First-principles data

crystal	symmetry	system	lab value	functional	remark	theoretical Eg (direct) [eV]
AgBiCl4	-	sheet, +4% uniaxial strain along a shortest lattice vector	-	HSE06@PBE	-	2.917
SiGe	Cm	-	-	HSE06@PBE	-	1.214
tetragonal Au2ZnGeS4	I-42m, no. 121	-	-	HSE	-	0.672
SiGe7	P-43m	+1% biaxial strain in the (110) plane	-	HSE	doubtful: the step to a band edge, which was taken from another method's bands, may not hold here	0.737
trigonal GaB2N2P	P3m1, no. 156	-	-	HSE	-	2.237
Hg2ZnTe3	C2	-	-	HSE	-	1.474
hexagonal AuCuAl2O4	P-6m2, no. 187	at 9 GPa	-	GGA-PBEsol	-	1.797
Mo4S7Se	Cm	-	-	GFN1-xTB (tight binding)	doubtful: it relaxed to a cell whose proportions differ from the given one's by over 8%	1.109
h-BN	P63/mmc, no. 194	+1.5% biaxial strain in the (0001) plane	BN (hexagonal (layered), P63/mmc): smallest direct gap 6.42 eV (film, 300 K, photocurrent excitation spectroscopy)	LDA	-	3.312
cubic diamond (C)	-	-	smallest direct gap 7.4 eV (diamond, 298 K)	HSEsol	-	6.940
beta-Si3N4	-	-	Si3N4 (Fd-3m): band gap 5.05 eV	HSE06@PBE	-	6.115
TeCrO6	P4cc	at 2.5 GPa	-	GGA-PBEsol	doubtful: the gap is so narrow that the bands may be crossed or inverted	0.100
BiI3	P-3	+2.4% biaxial strain in the (0001) plane	unstrained BiI3 (R-3): smallest direct gap 1.96 eV (single crystal, spectroscopic ellipsometry)	HSE06@PBE	-	3.055
orthorhombic InAlPSb	Pmm2, no. 25	-	-	PBE+D2	-	0.309
trigonal YLuAl2O6	P-3m1, no. 164	+1.6% biaxial strain in the (0001) plane	-	HSE06@PBE	-	5.567
CdIn2Se2Te2	C2	+3% uniaxial strain along [100]	-	HSE	-	1.368
trigonal ordered MoSe1.5Te0.5	P3m1, no. 156	-1.5% biaxial strain in the (0001) plane	MoSe1.5Te0.5 (alloy, P63/mmc): optical gap 1.42 eV (1 layer, photoluminescence peak)	HSE06@PBE	-	1.705
trigonal PbSiC2	P3m1, no. 156	-	-	HSE06@PBE	-	1.101
rhombohedral ordered AlP0.8As0.2	R3m, no. 160	-	-	GGA-PBE	-	2.274
orthorhombic Cd4MgSe2Te3	Imm2, no. 44	-	-	r²SCAN	-	1.353
tetragonal CdSiAs2	I-42d, no. 122	on the lattice of ZnSiAs2	unstrained CdSiAs2 (I-42d): band gap 1.6 eV	HSE06@PBE	-	1.916
tetragonal PbCaTi2O6	P4/mmm, no. 123	-	-	GW (G0W0@PBE)	-	3.233
tetragonal Li2VNbO6	P4/m, no. 83	-	-	GGA-PBE	-	0.985
orthorhombic MgGeSb2	Pna21, no. 33	+0.5% biaxial strain in the (001) plane	-	r2SCANh	-	1.234